DFT results

At the r²SCAN level, SnZr2 (space group I4/mmm) shows a volumetric mass density of 7.410 g cm⁻³, an average nearest-neighbour interatomic distance of 3.072 Å, a lattice constant a of 3.727 Å, a unit-cell parameter c of 9.715 Å and a Zr-site bond length averaged over the 14 nearest neighbours of 3.299 Å.

According to r²SCAN, Ni9WCr2 (space group P-3m1) has a volumetric mass density of 10.02 g cm⁻³, an average nearest-neighbour interatomic distance of 2.505 Å, a lattice constant a of 5.035 Å, a unit-cell parameter c of 6.163 Å, a mean nearest-neighbour (NN) distance of chromium for a coordination number of 12 of 2.519 Å and a mean nearest-neighbour (NN) distance of tungsten for a coordination number of 12 of 2.512 Å.

At the r²SCAN level, ordered YZn2Al0.5Ga1.5 (space group C222) shows a volumetric mass density of 6.253 g cm⁻³, an average nearest-neighbour interatomic distance of 2.584 Å, a lattice constant a of 5.766 Å, a lattice parameter b of 10.84 Å, a unit-cell parameter c of 5.737 Å and a mean nearest-neighbour (NN) distance of gallium for a coordination number of 4 of 2.542 Å.

At the r²SCAN level, RhRbS2 (space group R-3m) shows a volumetric mass density of 4.972 g cm⁻³, an average nearest-neighbour interatomic distance of 2.622 Å, a lattice constant a of 3.707 Å, a unit-cell parameter c of 21.26 Å and a Rb-site bond length averaged over the 6 nearest neighbours of 3.224 Å.

According to HSE06, Hg3HfTi2N6 (space group C2/m) has a volumetric mass density of 9.762 g cm⁻³, a lattice constant a of 5.552 Å, a lattice parameter b of 9.617 Å, a unit-cell parameter c of 6.389 Å, an angle between the a and c axes of the conventional cell of 106.8 ° and a Hg-site bond length averaged over the 6 nearest neighbours of 2.800 Å.

According to r²SCAN, Ga2YSi2 (space group P-3m1) has a volumetric mass density of 4.707 g cm⁻³, an average nearest-neighbour interatomic distance of 2.592 Å, a lattice constant a of 4.260 Å, a unit-cell parameter c of 6.387 Å and an Y-site bond length averaged over the 12 nearest neighbours of 3.143 Å.

At the r²SCAN level, TaZrN2 (space group P-62m) shows a volumetric mass density of 10.84 g cm⁻³, an average nearest-neighbour interatomic distance of 2.260 Å, a lattice constant a of 5.240 Å, a unit-cell parameter c of 5.803 Å and a Zr-site bond length averaged over the 6 nearest neighbours of 2.277 Å.

At the r²SCAN level, RbAgH2I4 (space group I222) shows a volumetric mass density of 4.183 g cm⁻³, an average nearest-neighbour interatomic distance of 2.273 Å, a lattice constant a of 6.755 Å, a lattice parameter b of 8.821 Å, a unit-cell parameter c of 9.368 Å and an average distance from the I site to its first coordination shell of 1.924 Å.

At the r²SCAN level, GaAuHf (space group F-43m) (under biaxial strain of +1% in the (001) plane) shows a volumetric mass density of 12.23 g cm⁻³, an average nearest-neighbour interatomic distance of 2.698 Å, a minimum first-shell distance around Hf of 2.698 Å, a longest Hf–X distance (X = first-shell neighbor) of 2.698 Å and an out-of-plane strain normal to (001) of -1.151 %.

At the r²SCAN level, Al2BaB2O7 (space group R32) shows a volumetric mass density of 3.022 g cm⁻³, an average nearest-neighbour interatomic distance of 1.562 Å, a lattice constant a of 5.022 Å, a unit-cell parameter c of 24.52 Å and a mean nearest-neighbour (NN) distance of aluminum for a coordination number of 4 of 1.746 Å. Experiment gives it a = 5.001, c = 24.378 Å.

According to rVV10, Re3S5Te (space group Cm) has a volumetric mass density of 8.035 g cm⁻³, an average nearest-neighbour interatomic distance of 2.468 Å, a lattice constant a of 5.633 Å, a unit-cell parameter c of 6.619 Å, an angle between the a and c axes of the conventional cell of 104.9 ° and a Re-site bond length averaged over the 6 nearest neighbours of 2.494 Å.

According to r²SCAN, GaHg2CuS4 (space group I-42m) has a volumetric mass density of 6.236 g cm⁻³, an average nearest-neighbour interatomic distance of 2.371 Å, a lattice constant a of 5.542 Å, a unit-cell parameter c of 11.49 Å and a mean nearest-neighbour (NN) distance of sulfur for a coordination number of 4 of 2.435 Å.

According to HSE06, ordered Cd0.5Zn0.5SiSb1.5P0.5 (space group P1) has a volumetric mass density of 4.949 g cm⁻³, an average nearest-neighbour interatomic distance of 2.446 Å, a lattice constant a of 6.001 Å, a lattice parameter b of 6.078 Å, a unit-cell parameter c of 7.137 Å and a mean nearest-neighbour (NN) distance of phosphorus for a coordination number of 4 of 2.390 Å.

According to GGA-PBEsol, Au4Ru2Sc3Zr3 (space group I4/mmm) has a volumetric mass density of 10.63 g cm⁻³, an average nearest-neighbour interatomic distance of 2.845 Å, a lattice constant a of 4.613 Å, a unit-cell parameter c of 20.54 Å and an Au-site bond length averaged over the 8 nearest neighbours of 2.916 Å.

According to r²SCAN, Cs2SiCl5Br (space group I4mm) has a volumetric mass density of 3.278 g cm⁻³, an average nearest-neighbour interatomic distance of 2.573 Å, a lattice constant a of 7.381 Å, a unit-cell parameter c of 10.25 Å and a Si-site bond length averaged over the 6 nearest neighbours of 2.265 Å.

According to GGA-PBEsol, ZnAu2Zr (space group P4/mmm) has a volumetric mass density of 13.35 g cm⁻³, an average nearest-neighbour interatomic distance of 2.771 Å, a lattice constant a of 3.106 Å, a unit-cell parameter c of 7.099 Å and a Zr-site bond length averaged over the 14 nearest neighbours of 3.075 Å.

At the r²SCAN level, ZnPb2Br5Cl (space group Cm) shows a volumetric mass density of 5.430 g cm⁻³, an average nearest-neighbour interatomic distance of 2.718 Å, a lattice constant a of 16.25 Å, a lattice parameter b of 4.158 Å, a unit-cell parameter c of 8.282 Å and an angle between the a and c axes of the conventional cell of 91.65 °.

At the r²SCAN level, ordered TaSb1.5As0.5 (space group P1) shows a volumetric mass density of 10.34 g cm⁻³, an average nearest-neighbour interatomic distance of 2.764 Å, a mean nearest-neighbour (NN) distance of arsenic for a coordination number of 5 of 2.771 Å and a mean nearest-neighbour (NN) distance of antimony for a coordination number of 5 of 2.892 Å.

According to r²SCAN, Sr3PCl3 (space group Pm-3m) has a volumetric mass density of 3.035 g cm⁻³, an average nearest-neighbour interatomic distance of 3.014 Å, a lattice constant a of 6.027 Å and a Sr-site bond length averaged over the 6 nearest neighbours of 3.014 Å.

At the HSE06 level, Zn4Mg2S5Se (space group Pmm2) shows a volumetric mass density of 4.416 g cm⁻³, an average nearest-neighbour interatomic distance of 2.547 Å, a lattice constant a of 3.654 Å, a lattice parameter b of 5.160 Å, a unit-cell parameter c of 10.96 Å and a Zn-site bond length averaged over the 6 nearest neighbours of 2.572 Å.

According to r²SCAN, SnCuIn (space group F-43m) has a volumetric mass density of 7.702 g cm⁻³, an average nearest-neighbour interatomic distance of 2.750 Å, a lattice constant a of 6.351 Å and a Cu-site bond length averaged over the 8 nearest neighbours of 2.750 Å.

According to r²SCAN, Zn3Mg3SSe2Te3 (space group Pm) has a volumetric mass density of 4.317 g cm⁻³, an average nearest-neighbour interatomic distance of 2.516 Å, a lattice constant a of 7.355 Å, a lattice parameter b of 4.253 Å, a unit-cell parameter c of 10.35 Å and an angle between the a and c axes of the conventional cell of 90.33 °.

According to r²SCAN, InIr7 (space group Fm-3m) has a volumetric mass density of 20.57 g cm⁻³, an average nearest-neighbour interatomic distance of 2.752 Å, a lattice constant a of 7.783 Å and an Ir-site bond length averaged over the 12 nearest neighbours of 2.752 Å.

At the r²SCAN level, InAl3AsBi3 (space group Amm2) shows a volumetric mass density of 5.974 g cm⁻³, an average nearest-neighbour interatomic distance of 2.635 Å, a lattice constant a of 4.468 Å, a lattice parameter b of 8.868 Å, a unit-cell parameter c of 12.60 Å and a Bi-site bond length averaged over the 4 nearest neighbours of 2.768 Å.

According to r²SCAN, Mo5Ti (space group P4/mmm) has a volumetric mass density of 9.327 g cm⁻³, an average nearest-neighbour interatomic distance of 2.715 Å, a lattice constant a of 3.146 Å, a unit-cell parameter c of 9.493 Å and a Ti-site bond length averaged over the 8 nearest neighbours of 2.755 Å.

According to r²SCAN, CdCu2SiSe4 (space group I-42m) has a volumetric mass density of 5.410 g cm⁻³, an average nearest-neighbour interatomic distance of 2.378 Å, a lattice constant a of 5.735 Å, a unit-cell parameter c of 10.89 Å and a Si-site bond length averaged over the 4 nearest neighbours of 2.306 Å.

At the r²SCAN level, In3AlAsSb3 (space group P3m1) shows a volumetric mass density of 5.261 g cm⁻³, an average nearest-neighbour interatomic distance of 2.709 Å, a lattice constant a of 4.476 Å, a unit-cell parameter c of 14.76 Å and an In-site bond length averaged over the 4 nearest neighbours of 2.766 Å.

At the HSE06 level, Y2ScAlN4 (space group Pmmm) shows a volumetric mass density of 5.092 g cm⁻³, an average nearest-neighbour interatomic distance of 2.288 Å, a lattice constant a of 3.281 Å, a lattice parameter b of 4.643 Å, a unit-cell parameter c of 6.546 Å and an Al-site bond length averaged over the 6 nearest neighbours of 2.280 Å.

According to r²SCAN, Pt3W2Nb (space group P4/mmm) has a volumetric mass density of 18.61 g cm⁻³, an average nearest-neighbour interatomic distance of 2.744 Å, a lattice constant a of 2.744 Å, a unit-cell parameter c of 12.40 Å and a Pt-site bond length averaged over the 12 nearest neighbours of 2.804 Å.

At the r²SCAN level, Au2AsPS8 (space group C2) shows a volumetric mass density of 4.375 g cm⁻³, an average nearest-neighbour interatomic distance of 2.169 Å, a lattice constant a of 8.974 Å, a lattice parameter b of 7.344 Å, a unit-cell parameter c of 8.831 Å and an angle between the a and c axes of the conventional cell of 99.39 °.

According to r²SCAN, LuCaS2 (space group R-3m) has a volumetric mass density of 5.557 g cm⁻³, an average nearest-neighbour interatomic distance of 2.730 Å, a lattice constant a of 3.871 Å, a unit-cell parameter c of 19.29 Å and a Lu-site bond length averaged over the 6 nearest neighbours of 2.706 Å.

At the r²SCAN level, LaMo2Ge2C (space group P4/mmm) shows a volumetric mass density of 7.946 g cm⁻³, an average nearest-neighbour interatomic distance of 2.370 Å, a lattice constant a of 4.257 Å, a unit-cell parameter c of 5.629 Å and a Ge-site bond length averaged over the 5 nearest neighbours of 2.613 Å.